DFT results

MS0 gives γ-O₂Te (-2.4% uniaxial strain along [100]) an average volume per atom of 15.8 A^3/atom. Experimentally, unstrained O2Te (P212121) has a volume of 15.23 Å³/atom (diffraction).

r2SCAN+D3(BJ) gives BiISe (No. 11) an average volume per atom of 36.1 A^3/atom. In experiments on BiISe (Pnma), the volume is 32.34 Å³/atom (293 K, diffraction).

r2SCAN+D3(BJ)-ATM predicts that TaNbW2C2 (Pm) has an average volume per atom of 13.1 A^3/atom.

HSE06 predicts that Cu₄Ti₃ (No. 139) has an average volume per atom of 13.9 A^3/atom. Experimentally, it has a volume of 13.86 Å³/atom (diffraction).

HSE06 gives Ga₅NP₄ (No. 160) an average volume per atom of 18.5 A^3/atom.

r²SCAN predicts that BiO₂ (No. 15) (+2% uniaxial strain along [001]) has an average volume per atom of 14.5 A^3/atom. In the lab, unstrained BiO2 (C2/c) shows a volume of 13.98 Å³/atom (diffraction).

r²SCAN predicts that Hf₂PtV (No. 123) has an average volume per atom of 17.7 A^3/atom.

rVV10 gives monoclinic As₂Se₃ (-1% uniaxial strain along [001]) an average volume per atom of 26.6 A^3/atom. Measurements on unstrained As2Se3 (P21/c) find a volume of 25.93 Å³/atom (diffraction).

MACE-MPA-0 (machine-learned potential) gives AlIrMo₃Nb₃ (No. 146) an average volume per atom of 16.4 A^3/atom.

MACE-MPA-0 (machine-learned potential) gives Hf₅Pd (No. 123) an average volume per atom of 20.9 A^3/atom.

r²SCAN gives Cu₂O₃ (No. 43) an average volume per atom of 9.8 A^3/atom.

HSE06 gives Au2GeS3 (Cc) an average volume per atom of 24.1 A^3/atom.

HSE06 gives VFe4AlSi2 (R-3m) (-0.75% biaxial strain in the (10-10) plane) an average volume per atom of 10.4 A^3/atom.

r2SCAN+SOC gives PtPd2 (Cmcm) an average volume per atom of 15.0 A^3/atom.

PET-OMat-S (machine-learned potential) predicts that KRbS (No. 216) has an average volume per atom of 37.5 A^3/atom.

BEEF-vdW predicts that Br₂Cs₂H₄K₃Na (No. 38) has an average volume per atom of 34.5 A^3/atom.

HSE06 gives LiPd2Cu9 (P-3m1) an average volume per atom of 12.7 A^3/atom.

r²SCAN predicts that ZnZr₃ (No. 59) has an average volume per atom of 20.8 A^3/atom.

MACE-MPA-0 (machine-learned potential) predicts that MgLa2ZrO6 (R-3) has an average volume per atom of 13.5 A^3/atom.

LDA+U predicts that KLiMgTe₂ (No. 156) has an average volume per atom of 29.2 A^3/atom.

r2SCAN+rVV10 gives hexagonal La2O3 (P-3m1) an average volume per atom of 16.2 A^3/atom. As measured, La2O3 (Ia-3) has a volume of 18.62 Å³/atom (diffraction).

EAM (force field) predicts that AuCuPd₂ (No. 123) has an average volume per atom of 14.7 A^3/atom.

PBEsol gives ZrTaW2Ge2 (P4mm) an average volume per atom of 16.7 A^3/atom.

PBEsol predicts that Hf₂W₃ (No. 166) has an average volume per atom of 17.3 A^3/atom.

r²SCAN predicts that PbS₂SeTeZn₃ (No. 6) has an average volume per atom of 25.2 A^3/atom.

MS1 predicts that Y2CS (R3m) (-2.25% biaxial strain in the (11-20) plane) has an average volume per atom of 18.7 A^3/atom.

r2SCAN+D3(BJ) gives S₃Se₅Sn₃Ti (No. 156) (+0.8% uniaxial strain along [1-100]) (remark: doubtful) an average volume per atom of 24.2 A^3/atom.

r²SCAN gives Ni₄Ru (No. 166) an average volume per atom of 11.3 A^3/atom.

Hartree-Fock predicts that SrMg2Bi2 (Fmmm) has an average volume per atom of 34.0 A^3/atom.

MACE-MPA-0 (machine-learned potential) gives CHfInSc₂ (No. 123) an average volume per atom of 18.5 A^3/atom.

PBEsol gives CdHg2Zn2Te5 (I-4m2) an average volume per atom of 31.7 A^3/atom.

TM predicts that FeMn₅ (No. 189) has an average volume per atom of 10.3 A^3/atom.